DFT results

PET-OMat-S (machine-learned potential) predicts that Pd8InSn2 (No. 71) has a cell volume per atom of 17.3 Å³ per atom.

In experiments on BaSb2O6 (P-31m), the volume is 15.59 Å³/atom (294 K, diffraction). MACE-MPA-0 (machine-learned potential) predicts that BaSb2O6 (P-31m) has a cell volume per atom of 16.4 Å³ per atom.

r2SCAN meta-GGA predicts that Ta2WO6 (No. 136) has a cell volume per atom of 11.5 Å³ per atom.

r2SCAN meta-GGA predicts that In2Ag4BiSb (Amm2) has a cell volume per atom of 22.7 Å³ per atom.